DFT results

[MACE-MPA-0 (machine-learned potential)] MnFe₂Ni₉ (space group P3̄m1): cell volume per atom = 11.2 Å³ per atom
[PBE] CoTaNbO6 (space group Cm): cell volume per atom = 12.6 Å³ per atom
[MACE-MPA-0 (machine-learned potential)] ZrTi2NbN4 (space group R3m): cell volume per atom = 10.6 Å³ per atom
[LDA] As₂Se₃ (space group R3̄m): cell volume per atom = 22.5 Å³ per atom [observed: As2Se3 (P21/c): volume = 25.93 Å³/atom (diffraction)]